## Sr<sub>2</sub>GeSe<sub>4</sub> (P2<sub>1</sub>/m)
LDA results
computed energy band gap: 1.3 eV
observed: Sr2GeSe4 (Ama2): band gap = 2.0 eV (optical)

## BaGa<sub>4</sub>Zn<sub>3</sub> (P4/mmm)
r2SCAN+SOC results
computed energy band gap: 0.0 eV

## ordered Sn<sub>0.2</sub>Si<sub>0.8</sub> (I-4m2), on the lattice of GeSi4
r2SCAN results
remark: doubtful: the gap is so narrow that the bands may be crossed or inverted
computed energy band gap: 0.1 eV

## FrK<sub>2</sub>F<sub>3</sub> (P-3m1), +2.4% uniaxial strain along [0001]
DD-RSH-CAM results
remark: doubtful: the differences between the cells may be largely numerical noise or rounding
computed energy band gap: 10.8 eV

## NaLiSnF<sub>6</sub> (P312)
QSGW results
computed energy band gap: 11.9 eV

## CF-type monocalcium aluminate
MGGAC results
computed energy band gap: 5.8 eV

## CdSiN<sub>2</sub> (I-42d), at 15 GPa
HISS results
computed energy band gap: 4.2 eV

## ordered Sc<sub>0.5</sub>Al<sub>0.5</sub>N (R3m), +3% biaxial strain in the (0001) plane
WC results
computed energy band gap: 2.8 eV

## Te2Se (R3m), -2% biaxial strain in the (0001) plane
HSE06+D3(BJ) results
computed energy band gap: 0.8 eV

## Lu<sub>3</sub>ScIn<sub>4</sub> (I4/mmm)
HSE06 results
computed energy band gap: 0.0 eV

## Ti<sub>4</sub>N<sub>2</sub>PAs (P-6m2)
PBEsol results
computed energy band gap: 0.0 eV

## V2CGe (P63/mmc)
HSE06 results
computed energy band gap: 0.0 eV
observed: band gap = 0 eV (MAX phase, a metal, no gap)

## Mo<sub>6</sub>RhAl (Pm-3)
HSE12s results
computed energy band gap: 0.0 eV

## ordered GaTe<sub>0.5</sub>S<sub>0.5</sub> (P-3m1), +6.75% shear strain between [1-100] and [0001]
rVV10 results
computed energy band gap: 0.3 eV

## IrTaO<sub>4</sub> (I4<sub>1</sub>md)
N12-SX results
computed energy band gap: 2.5 eV

## TiGe3C4 (R3m)
revTPSS results
computed energy band gap: 0.9 eV

## SrAg5Cd (I-4m2), on the lattice of SrAg5In
HSE06 results
computed energy band gap: 0.0 eV

## Mg2HgZn2S5 (I-4m2), at 1.5 GPa
PBEsol results
computed energy band gap: 1.5 eV

## Sr<sub>3</sub>CuAg<sub>2</sub>As<sub>3</sub> (R32)
v2-sregTM results
computed energy band gap: 0.0 eV

## TiSiC2 (P-4m2), at 1.5 GPa
r2SCAN results
computed energy band gap: 0.8 eV

## K<sub>4</sub>CdAs<sub>2</sub> (R-3m)
HSE06 results
computed energy band gap: 1.3 eV

## Rb<sub>4</sub>K<sub>4</sub>Se<sub>3</sub>S (Pm)
HSE06 results
computed energy band gap: 2.9 eV

## PbTiO3 (C2/m), on the lattice of PbHfO3
N12 results
computed energy band gap: 2.2 eV

## HfGeO4 (Cmmm), +1% biaxial strain in the (001) plane
mBJ results
computed energy band gap: 3.5 eV

## HfNiBi (F-43m), +3% biaxial strain in the (110) plane, other dimensions held
SCAN results
computed energy band gap: 0.0 eV

## cubic tin dioxide (Pa-3), +2.25% shear strain between [110] and [001]
LDA results
computed energy band gap: 1.0 eV
observed: unstrained SnO2 (P42/mnm): band gap = 3.6 eV (bulk)

## Y<sub>2</sub>Rh<sub>6</sub>BC (Fm-3m)
HSE06 results
computed energy band gap: 0.0 eV

## CaMgZn2Al (I-4m2), +1.5% biaxial strain in the (001) plane, other dimensions held
r2SCAN+D3(BJ)-ATM results
computed energy band gap: 0.0 eV

## TiPd<sub>5</sub>Zn (P4/mmm)
HSE06 results
computed energy band gap: 0.0 eV

## Ti4Cr4C3N (I4mm)
HSE06 results
computed energy band gap: 0.0 eV

## BaSr3O4 (Pm-3m), +1% biaxial strain in the (001) plane
HSE06 results
computed energy band gap: 3.8 eV

## Mn<sub>2</sub>CdSi (P4/mmm)
optPBE-vdW results
computed energy band gap: 0.0 eV